Simulation summary

According to PBE+D3(BJ), a chlorine substitutional on sulfur (next to 1 Hf and 2 Zr) in HfZrS₄ (P2/m, #10) (biaxial ε_∥ = +2% in (100) (parent hex. {0001}), 1/16 substitution) has a theoretical largest energy gap near the Fermi level of 1.009 eV and a theoretical energy gap between occupied and unoccupied states of 0.000 eV.
At the HSE06 level, ScAlN₂ (R3̄m, #166) shows a theoretical largest energy gap near the Fermi level of 1.556 eV and a theoretical energy gap between occupied and unoccupied states of 1.556 eV.
According to PBEsol+U, Zn substituting for Fe in FeNbO4 (F222) (1 in 8) has a theoretical largest energy gap near the Fermi level of 0.845 eV and a theoretical energy gap between occupied and unoccupied states of 0.000 eV. Experiment gives undoped FeNbO4 (phase not stated) an optical gap of 2.05 eV (indirect, photoelectrolysis quantum efficiency).
According to HSE06@PBE, Sr2NCl (R-3m) has a theoretical largest energy gap near the Fermi level of 2.948 eV and a theoretical energy gap between occupied and unoccupied states of 2.948 eV.
At the PBEsol level, Pb substituting for Sb in chalcostibite CuSbS2 (Pnma) (1 in 8) shows a theoretical largest energy gap near the Fermi level of 0.616 eV and a theoretical energy gap between occupied and unoccupied states of 0.000 eV. Experiment gives CuSbS2 (Pnma) a band gap of 1.5 eV (direct, p-type).
At the HSE06@PBE level, rhombohedral indium(III) oxide shows a theoretical largest energy gap near the Fermi level of 2.640 eV and a theoretical energy gap between occupied and unoccupied states of 2.640 eV. As measured, it has an optical gap of 3.7 eV (corundum (α)).
At the HSE06@PBE level, a nitrogen substitutional on oxygen in sodium perrhenate (I4₁/a, #88) (6.25% N doping) shows a theoretical largest energy gap near the Fermi level of 2.264 eV, a theoretical energy gap between occupied and unoccupied states of 1.684 eV, a total spin magnetic moment of the cell of 1 μB and a maximum atom-resolved spin moment of 0.247 μB.
At the GFN1-xTB (tight binding) level, a neutral vacancy on the carbon sublattice (next to 2 C) in silicon carbide (Amm2, #38) (+3% biaxial strain in the (001) plane of the ordered structure, 32-atom supercell) shows a theoretical largest energy gap near the Fermi level of 0.770 eV and a theoretical energy gap between occupied and unoccupied states of 0.000 eV. When undoped SiC (3C) is measured, the band gap is 2.3 eV (indirect; same value listed for 0 K and room temperature).
At the SCAN level, a calcium substitutional on sodium in sodium hydrogen difluoride (I4/mcm, #140) (on 1 of 8 sublattice sites) shows a theoretical largest energy gap near the Fermi level of 7.334 eV and a theoretical energy gap between occupied and unoccupied states of 0.000 eV.
At the WC level, a neutral vacancy on the zinc sublattice in Mg₂CdZnTe₄ (P3m1, #156) (32-atom simulation cell) shows a theoretical largest energy gap near the Fermi level of 1.485 eV and a theoretical energy gap between occupied and unoccupied states of 0.000 eV.
At the vdW-DF-cx level, WMoSSe₃ (Pmn2₁, #31) shows a theoretical largest energy gap near the Fermi level of 0.833 eV and a theoretical energy gap between occupied and unoccupied states of 0.833 eV.
According to PBE, an indium substitutional on zinc in MgCdZnO₃ (P3m1, #156) (on 1 of 4 sublattice sites) has a theoretical largest energy gap near the Fermi level of 0.822 eV and a theoretical energy gap between occupied and unoccupied states of 0.000 eV.
At the BLYP level, a magnesium substitutional on silicon (site 4 of 4) in GeSi₄ (R3̄m, #166) (4.17% Mg doping) shows a theoretical largest energy gap near the Fermi level of 0.226 eV and a theoretical energy gap between occupied and unoccupied states of 0.000 eV. As measured, Si0.8Ge0.2 (alloy, amorphous) has an optical gap of 1.62 eV (film, hydrogenated (a-Si1-xGex:H), glow discharge).
At the PBEsol level, a neutral vacancy on the scandium sublattice in ScInN₂ (P4/mmm, #123) (32-atom simulation cell) (remark: doubtful: the moment doesn't fit the electron count, so bands are partly filled on this k-mesh) shows a theoretical largest energy gap near the Fermi level of 0.539 eV and a theoretical energy gap between occupied and unoccupied states of 0.000 eV.
According to PBE+D3(BJ), a neutral W-on-Mo antisite in WMoS2Te2 (P3m1) (24-atom cell) has a theoretical largest energy gap near the Fermi level of 0.434 eV and a theoretical energy gap between occupied and unoccupied states of 0.434 eV.
At the PBEsol level, a neutral vacancy on the oxygen sublattice (next to 1 Hf and 2 Zr) in HZO (I4̄m2, #119) (30-atom simulation cell) shows a theoretical largest energy gap near the Fermi level of 3.012 eV and a theoretical energy gap between occupied and unoccupied states of 0.987 eV.
According to HSE06, a neutral vacancy on the oxygen sublattice (next to 2 Ti) in tetragonal PTO (40-atom simulation cell, +2% equibiaxial strain parallel to (001)) has a theoretical largest energy gap near the Fermi level of 1.835 eV and a theoretical energy gap between occupied and unoccupied states of 0.648 eV.
According to HSE06@PBE, Ga₂AlP₂As (P3m1, #156) has a theoretical largest energy gap near the Fermi level of 1.949 eV and a theoretical energy gap between occupied and unoccupied states of 1.949 eV.
At the LDA level, a titanium substitutional on gallium (site 3 of 3) in GaAlAs₂ (P3m1, #156) (on 1 of 9 sublattice sites) (remark: doubtful) shows a theoretical largest energy gap near the Fermi level of 0.466 eV.
At the PBE+D3(BJ) level, a zinc substitutional on cadmium in CaCd₂P₂ (P3̄m1, #164) (on 1 of 12 sublattice sites) shows a theoretical largest energy gap near the Fermi level of 1.086 eV and a theoretical energy gap between occupied and unoccupied states of 1.086 eV. In experiments on undoped CaCd2P2 (P-3m1), the band gap is 1.58 eV (powder, photoluminescence).
At the HSE06@PBE level, Cd₃In₂SnO₈ (P1, #1) shows a theoretical largest energy gap near the Fermi level of 1.486 eV and a theoretical energy gap between occupied and unoccupied states of 1.486 eV.
According to SCAN, a tin substitutional on scandium in YScInN₃ (P3m1, #156) (on 1 of 4 sublattice sites) has a theoretical largest energy gap near the Fermi level of 1.044 eV and a theoretical energy gap between occupied and unoccupied states of 0.000 eV.
At the HSE06 level, Sn substituting for Pb in rock-salt PbSe (Fm-3m) (1 in 16) shows a theoretical largest energy gap near the Fermi level of 0.448 eV and a theoretical energy gap between occupied and unoccupied states of 0.448 eV. In experiments on undoped PbSe (cubic, Fm-3m), the band gap is 0.27 eV (300 K).
According to BLYP, neutral fluorine in an interstitial position in MgZnO₂ (P3m1, #156) (36-atom simulation cell) has a theoretical largest energy gap near the Fermi level of 2.140 eV and a theoretical energy gap between occupied and unoccupied states of 0.000 eV. As measured, Mg0.5Zn0.5O (alloy) has a band gap of 4.5 eV (film).
According to PBE0, CdZnTe₂ (P4̄m2, #115) has a theoretical largest energy gap near the Fermi level of 2.459 eV and a theoretical energy gap between occupied and unoccupied states of 2.459 eV.
According to BLYP+D3, Li₄BaSe₂I₂ (P4/mmm, #123) has a theoretical largest energy gap near the Fermi level of 1.457 eV and a theoretical energy gap between occupied and unoccupied states of 1.457 eV.
According to HSEsol, Mg₄TiSiO₈ (P3m1, #156) has a theoretical largest energy gap near the Fermi level of 6.216 eV and a theoretical energy gap between occupied and unoccupied states of 6.216 eV.
At the AM05 level, Si₂SnGe (Pmm2, #25) shows a theoretical largest energy gap near the Fermi level of 0.233 eV and a theoretical energy gap between occupied and unoccupied states of 0.233 eV.
At the r2SCAN level, a nitrogen substitutional on oxygen (site 2 of 2) in In₃GaO₆ (R3, #146) (on 1 of 24 sublattice sites) shows a theoretical largest energy gap near the Fermi level of 1.260 eV and a theoretical energy gap between occupied and unoccupied states of 1.260 eV.
At the PBE level, Mg2AlNbO6 (R3) shows a theoretical largest energy gap near the Fermi level of 3.752 eV and a theoretical energy gap between occupied and unoccupied states of 3.752 eV.
According to PBE0@PBE, Ge3Si (C2/m) has a theoretical largest energy gap near the Fermi level of 1.653 eV and a theoretical energy gap between occupied and unoccupied states of 1.653 eV.
At the revPBE level, InGaAl₂O₆ (Cm, #8) shows a theoretical largest energy gap near the Fermi level of 2.971 eV and a theoretical energy gap between occupied and unoccupied states of 2.971 eV.